DFT results

1. B2InN3 in P-6m2: PBE+D3(BJ) V/N 11.6 A^3/atom
2. AlH4Th2 in I4/mcm: MACE-MPA-0 (machine-learned potential) V/N 13.5 A^3/atom
3. BaMgC2O6 in R-3m, started as R32: GGA-PBE V/N 12.6 A^3/atom; vs experimental value: volume 12.21 Å³/atom (diffraction)
4. CoPd2NiGe4 in Pm, +1.5% uniaxial strain along [001]: DFT-LDA V/N 14.1 A^3/atom
5. AlN6Sc4Y in P4mm: PET-OMat-S (machine-learned potential) V/N 11.8 A^3/atom
6. PbS4Sc2 in Pnma: GGA-PBE V/N 21.9 A^3/atom; vs experimental value: volume 21.40 Å³/atom (diffraction)
7. Al3As2N in I-4m2: GGA-PBE V/N 18.2 A^3/atom
8. Ba2O9SrTi3 in Cmmm, (001) biaxial strain, ε = +1%: rigid-ion Morse (force field) V/N 12.7 A^3/atom
9. N5V4Zr in Immm: GFN1-xTB (tight binding) (remark: doubtful: it relaxed to a cell whose proportions differ from the given one's by over 8%) V/N 8.5 A^3/atom
10. B2O7PbSc2 in R32: PET-OMAD-S (machine-learned potential) V/N 16.6 A^3/atom
11. C2Ca3Sn2Zr3 in P-4m2, (100) biaxial strain, ε = -1%: GGA-PBEsol V/N 20.2 A^3/atom
12. Tl2Cu2SnS4 in Ibam, +1.2% biaxial strain in the (100) plane: PET-OMat-S (machine-learned potential) V/N 23.7 A^3/atom; vs experimental value: unstrained Tl2Cu2SnS4 (Ibam): volume 22.58 Å³/atom (175 K, diffraction)
13. P2RuZn in R3m: PET-OMat-S (machine-learned potential) V/N 19.1 A^3/atom
14. MnV3Zr2 in R-3m: MACE-MPA-0 (machine-learned potential) V/N 16.0 A^3/atom
15. NiPd in Pm-3m, under 1.5 GPa: SevenNet-0 (machine-learned potential) V/N 13.0 A^3/atom
16. AgMo3 in P2/m: r²SCAN V/N 16.0 A^3/atom
17. GaIn3S2Se2 in R3m, (0001) biaxial strain, ε = +2%: MACE-MPA-0+D3(BJ) (machine-learned potential) V/N 27.9 A^3/atom
18. low cristobalite (O2Si), uniaxial strain ∥ [001]: -1.5%: Vashishta (force field) V/N 13.4 A^3/atom; vs experimental value: unstrained O2Si (P41212): volume 14.27 Å³/atom (296 K, diffraction)
19. Ti4AlC2As in P-6m2, +1% uniaxial strain along [1-100]: MACE-MPA-0 (machine-learned potential) V/N 13.6 A^3/atom
20. Zn3SeTe2 in C222: PET-OMat-S (machine-learned potential) V/N 24.8 A^3/atom
21. Ge2N2O in Cmc21, (001) biaxial strain, ε = -0.8%: GGA-PBE V/N 14.2 A^3/atom; vs experimental value: unstrained Ge2N2O (Cmc21): volume 13.68 Å³/atom (diffraction)
22. Co3Fe2Ni3 in P-4m2, (001) biaxial strain, ε = -2%: MEAM (force field) V/N 11.1 A^3/atom
23. ordered InP0.5As0.5 in Cm, (001) biaxial strain, ε = +0.8%: CHGNet 0.3.0 (machine-learned potential) V/N 28.1 A^3/atom
24. HfZrTi2O8 in P422: MACE-MPA-0 (machine-learned potential) V/N 10.8 A^3/atom